Simulation summary

ordered LaSb₀.₅As₀.₅ [No. 166] was studied in GGA-PBEsol, where its K0 equals 64 GPa.
Hf₄N₃ [No. 139] was studied in r²SCAN, where its heat of formation equals -1.6 eV atom⁻¹.
Within HSE, GaZn₃La [No. 107] is found to have a lowest optical-branch frequency at the BZ center (negative for an imaginary mode) of 73.76 1/cm.
Within HSE06+D3, ScSeF [No. 12] is found to have a volume per atom of 18 Å³/atom.
Within r²SCAN+D4, hexagonal GaInO₃ [No. 194] (+1.5% shear strain between [0001] and [11-20]) is found to have a lowest optical-branch frequency at the BZ center (negative for an imaginary mode) of 87.13 1/cm, a mean high-frequency relative permittivity of 4.072 and a mean long-wavelength refractive index of 2.018.
BiBaO₂Br [No. 107] was studied in GGA-PBEsol (remark: without LO-TO splitting), where its highest Γ-point phonon frequency equals 409 1/cm.
SnZr₄C₂Se [No. 187] was studied in vdW-DF, where its density of states N(E) averaged over approximately EF ± 0.2 eV equals 0.375 states/eV per atom.
NiAs-type SnIr was studied in GGA-PBEsol, where its density of states N(E) averaged over approximately EF ± 0.2 eV equals 0.397 states/eV per atom and its ⟨vF⟩ equals 7.706 10⁵ m/s.
V [Pm-3n] was studied in r²SCAN, where its volume per atom equals 14 Å³/atom. In experiments on V (Im-3m), the volume is 13.94 Å³/atom (diffraction).
BaSr2Mg [P4/mmm] was studied in BLYP, where its computed band-gap energy equals 0.0 eV.
Within r²SCAN+rVV10, TiVNi [I4mm] is found to have a basal-plane ρλ of 8.634 10⁻¹⁶ Ω m² and a ρ0λ along c of 8.748 10⁻¹⁶ Ω m².
Within HISS, ordered ZnSe₀.₂₅Te₀.₇₅ [No. 166] (on the lattice of Sn4SeTe3) is found to have a computed band-gap energy of 0.0 eV.